Calculated properties

## half-Heusler IrMnSb in F-43m, neutral Ir vacancy, 24-atom cell, from the pure elements
PBEsol results
formation energy E_f: 1.21 eV

## Rb4PdPtC4 in C2/m
PBE results
remark: doubtful
hole conductivity effective mass (directional harmonic mean): 0.623 m_e

## ScTiB4 in Immm
PET-OMat-S (machine-learned potential) results
formation enthalpy: -0.93 eV atom⁻¹

## RuAsP in Pmn2_1, (100) surface plane, t_film = 7.3 Å
PBEsol results
γ_surf: 1.82 J/m^2

## γ-TaNO
LDA results
theoretical minimum vertical band gap: 2.332 eV
experimental value: smallest direct gap = 2.59 eV (powder, optical)

## BaSrTi2O6 in P4mm, V_O[0] center (site 1 of 4), 30-atom host supercell
PBE results
remark: doubtful: the moment doesn't fit the electron count, so bands are partly filled on this k-mesh
total magnetization of the cell: 1.362 Bohr magnetons
largest local spin magnetic moment μ_spin: 0.226 Bohr magnetons

## ScAlO3 in R3c
PW91 results
orientationally averaged electronic relative permittivity ε_r,∞: 4.176
polarization-averaged long-wavelength refractive index: 2.043
signed birefringence (n_ε − n_ω): -0.064

## Zn3SSe2 in Cmc2_1
PBEsol results
theoretical energy gap: 1.56 eV

## LiCrPBr in P3m1, (11-20) surface plane, t_film = 7.0 Å
PBEsol results
γ_surf: 0.65 J/m^2

## ordered Hf0.75Zr0.25O2 in Pmm2, Y_Hf center (site 1 of 2), 1-in-6 replacement
LDA results
remark: doubtful
substitutional energy: 2.63 eV

## CsSbO2 in C2/c, (001) surface plane, t_film = 7.1 Å
BLYP+D3 results
γ_surf: 0.38 J/m^2

## HfSnS4 in P3m1, Zr_Hf center, 1-in-4 replacement
LDA results
remark: doubtful: it includes the strain energy of another functional's geometry
substitutional energy: 0.00 eV